Calculated properties

Q: What does PBE give for hcp iron (-1.5% strain applied along the [11-20] axis) (remark: doubtful)?
A: The average volume per atom is 10.1 A^3/atom.
When unstrained Fe (Im-3m) is measured, the volume is 11.70 Å³/atom (8 K, diffraction).

Q: What does LDA give for ZrWSi₂ (Pmmm)?
A: The DOS within ~0.2 eV of E_F is 0.558 states/eV per atom and the mean Fermi velocity ⟨v_F⟩ is 5.427 10⁵ m/s.

Q: What does BLYP give for Nb₄AsP₃ (C2)?
A: The DOS within ~0.2 eV of E_F is 0.191 states/eV per atom.

Task: estimate the PBE result for cristobalite-type BAsO4 (I-4) (+2% uniaxial strain along [110]).
Answer: average transverse strain -0.375 %

Q: What does RPBE give for Sr₂SnTiO₆ (P4/mmm)?
A: The E_form is -2.62 eV/atom.

Q: What does PBEsol give for NbCrN₂ (P4/mmm) (-3% strain applied along the [100] axis)?
A: The lattice constant c is 4.236 Å, the volumetric mass density is 7.539 g/cm3, the average nearest-neighbor distance ⟨d_NN⟩ is 2.118 Å, the minimum distance from Nb to its nearest neighbors is 2.118 Å, the longest Nb–neighbour distance in the first coordination sphere is 2.121 Å and the average transverse strain is 0.810 %.

Task: estimate the PBEsol result for SnS (Pnma) (+3% biaxial strain in the (100) plane, other dimensions held).
Answer: total energy per atom referenced to zero strain 12.13 meV atom⁻¹ and average in-plane normal stress (+ tensile, − compressive) 2.595 GPa

Q: What does MACE-MPA-0 (machine-learned potential) give for CuCdO2 (P3m1)?
A: The bulk modulus K is 97 GPa.

Task: estimate the r²SCAN+SOC result for B2 AlRu (Pm-3m).
Answer: average volume per atom 13.3 A^3/atom
In experiments on it, the volume is 13.39 Å³/atom (diffraction).

Task: estimate the PBE result for Nb5O12 (C2) (+1.6% biaxial strain in the (100) plane).
Answer: average volume per atom 17.3 A^3/atom

Q: What does PBEsol give for Ir₂Ni (P-3m1)?
A: The average volume per atom is 13.0 A^3/atom.

Q: What does PBE give for an ultrathin sheet of PdTiMoSe₆ (+2.4% in-plane biaxial strain) (remark: doubtful)?
A: The electron work function is 5.41 eV.

Q: What does r2SCAN give for bcc antimony?
A: The volumetric mass density is 7.528 g/cm3, the average nearest-neighbor distance ⟨d_NN⟩ is 3.268 Å, the a is 3.773 Å and the closest interatomic contact involving antimony is 3.268 Å.
Experimentally, Sb (grey, R-3m) has a density of 6.68 g/cm³ (293 K).

Task: estimate the SevenNet-l3i5 (machine-learned potential) result for LiSbSeTe (P3m1).
Answer: E_form -0.53 eV/atom

Task: estimate the optB88-vdW result for zirconium diphosphide (ZrP₂) (P6/mmm) (remark: doubtful).
Answer: mean Fermi velocity ⟨v_F⟩ 6.338 10⁵ m/s

Q: What does PET-MAD-S 1.6 (machine-learned potential) give for Zr3Cu2Zn (Fd-3m)?
A: The average volume per atom is 17.4 A^3/atom.

Q: What does PBE+U give for MgPtMnO₄ (Imma) (FM)?
A: The largest atomic spin magnetic moment is 3.788 Bohr magnetons.

Q: What does PBEsol give for Pt8In2Te (P4/mmm) (-3% biaxial strain in the (001) plane)?
A: The DOS within ~0.4 eV of E_F is 0.454 states/eV per atom, the total energy per atom referenced to zero strain is 21.42 meV atom⁻¹ and the average in-plane normal stress (+ tensile, − compressive) is -7.192 GPa.

Task: estimate the mBJ result for Li2NiW2O8 (P-1) (-1% biaxial strain in the (010) plane).
Answer: computed energy band gap 3.48 eV

Task: estimate the PET-OMAD-S (machine-learned potential) result for Sn₂CSi₅ (Cmm2) (-2% strain applied along the [100] axis).
Answer: average volume per atom 20.0 A^3/atom

Task: estimate the PET-OMat-S (machine-learned potential) result for Hf₂SiC₃ (Cm).
Answer: Voigt–Reuss–Hill shear modulus 101.5 GPa, E_VRH 257.7 GPa, Poisson's ratio (Voigt–Reuss–Hill average) 0.269, longitudinal sound speed in the polycrystalline material 5.812 km s⁻¹, transverse sound velocity v_t of the polycrystalline aggregate 3.266 km s⁻¹ and Debye characteristic temperature from elastic data 469.4 K

Task: estimate the PBE result for SnGeSi₂O₈ (Pmmm).
Answer: computed E_g (direct) 1.902 eV

Q: What does r2SCAN give for PdNi₆Cu₂Sn₃ (P-3m1) (pressure: 1.5 GPa)?
A: The DOS within ~0.4 eV of E_F is 0.536 states/eV per atom.

Task: estimate the PBE result for hexagonal gallium nitride (applied [0001]–[11-20] shear of +1.8%).
Answer: static dielectric constant ε_0 10.9
In the lab, unstrained GaN (2H, P63mc) shows a static permittivity of 8.9.